Computed values

[GGA-PBE] cubic PbHfO₃ (remark: doubtful): volume per atom = 14.3 A^3/atom; vs experiment: PbHfO3 (Pbam): volume 14.10 Å³/atom (100 K, diffraction)
[SevenNet-0 (machine-learned potential)] Ca2RuO4 (space group Cmce), +0.75% uniaxial strain along [010]: volume per atom = 12.8 A^3/atom; vs experiment: unstrained Ca2RuO4 (Pbca): volume 12.69 Å³/atom (diffraction)
[GFN1-xTB (tight binding)] cubic Al₃GaP₄ (space group P4̄3m, No. 215): volume per atom = 21.7 A^3/atom
[PBE+U] K2Ni2Ge2O7 (space group P-31m): volume per atom = 12.5 A^3/atom
[PW91] trigonal InGaSb₂ (space group P3m1, No. 156), ε_biax = -2% in the (0001) plane: volume per atom = 31.9 A^3/atom
[r²SCAN] orthorhombic HfZr₂N₃ (space group Immm, No. 71), ε_biax = -1% in the (100) plane: volume per atom = 11.7 A^3/atom
[GFN1-xTB (tight binding)] 4H-Ge: volume per atom = 24.4 A^3/atom; vs experiment: Ge (Fd-3m): volume 22.63 Å³/atom (diffraction)
[PET-OMat-S (machine-learned potential)] monoclinic Ga₃PAs₂ (space group Cc, No. 9): volume per atom = 22.8 A^3/atom
[GGA-PBEsol] tetragonal Zr₂FeBiTe₂ (space group P4̄m2, No. 115): volume per atom = 22.2 A^3/atom
[GGA-PBEsol] Li2ZnHfH8 (space group P-1), at 5 GPa: volume per atom = 7.9 A^3/atom
[GGA-PBE] trigonal CuZn₂Te₃ (space group P3m1, No. 156), at 2 gigapascals: volume per atom = 27.0 A^3/atom
[GGA-PBEsol] orthorhombic HgGa₂S₄ (space group Ama2, No. 40): volume per atom = 22.3 A^3/atom; vs experiment: HgGa2S4 (I-4): volume 22.21 Å³/atom (diffraction)
[GGA-PBE] tetragonal Bi₄As (space group I4/mmm, No. 139): volume per atom = 29.4 A^3/atom
[GGA-PBEsol] LaTiO3 (space group P3m1): volume per atom = 12.8 A^3/atom; vs experiment: LaTiO3 (Pm-3m): volume 12.05 Å³/atom (diffraction)
[LDA] rhombohedral GeIn₂Te₄ (space group R3m, No. 160): volume per atom = 28.5 A^3/atom
[PET-OMAD-S (machine-learned potential)] GaAl2SbAs2 (space group P3m1): volume per atom = 24.9 A^3/atom
[GGA-PBEsol] cubic Ca₂PbZrO₆ (space group Fm3̄m, No. 225): volume per atom = 14.2 A^3/atom
[LDA] InGaSSe (space group P-6m2): volume per atom = 24.2 A^3/atom
[GGA-PBEsol] rhombohedral SnSi₄C₅ (space group R3m, No. 160): volume per atom = 11.4 A^3/atom
[GFN1-xTB (tight binding)] trigonal GaAl₂As₃ (space group P3m1, No. 156): volume per atom = 22.4 A^3/atom
[GGA-PBE] orthorhombic Ag₅In₃Bi₄ (space group Pmm2, No. 25) (remark: doubtful: it relaxed to a cell whose proportions differ from the given one's by over 8%): volume per atom = 25.4 A^3/atom
[EAM (force field)] body-centered cubic V: volume per atom = 13.9 A^3/atom; vs experiment: volume 13.73 Å³/atom (diffraction)
[r²SCAN] orthorhombic Sr₂HfTiO₆ (space group Amm2, No. 38): volume per atom = 13.1 A^3/atom
[vdW-DF2] orthorhombic NaIO₂H₂ (space group Cmcm, No. 63): volume per atom = 14.9 A^3/atom
[PET-OMat-S (machine-learned potential)] trigonal GaAlN₂ (space group P3m1, No. 156), ε_biax = +0.75% in the (112̄0) plane: volume per atom = 11.3 A^3/atom
[PET-MAD-S 1.6 (machine-learned potential)] trigonal InGaAl₂P₄ (space group P3m1, No. 156): volume per atom = 21.7 A^3/atom
[CHGNet 0.3.0 (machine-learned potential)] orthorhombic Co₂Al₁₃Cd (space group Amm2, No. 38), ε_biax = +1% in the (001) plane (remark: doubtful: it relaxed to a cell whose proportions differ from the given one's by over 8%): volume per atom = 17.0 A^3/atom
[PBE+D3(BJ)] trigonal Bi₄Sb₂Te₅Se (space group P3m1, No. 156): volume per atom = 32.0 A^3/atom
[SevenNet-0 (machine-learned potential)] tetragonal ScNbO₄ (space group P4̄m2, No. 115), at 2 gigapascals: volume per atom = 10.6 A^3/atom
[GGA-PBE] cubic NaLiZr₄O₈ (space group F4̄3m, No. 216): volume per atom = 13.8 A^3/atom
[CHGNet 0.3.0+D3(BJ) (machine-learned potential)] tetragonal LaOCl (space group P4/nmm, No. 129): volume per atom = 19.2 A^3/atom; vs experiment: volume 19.47 Å³/atom (293 K, diffraction)
[MACE-MPA-0 (machine-learned potential)] SnSiSe4 (space group C2), -0.5% biaxial strain in the (001) plane: volume per atom = 32.9 A^3/atom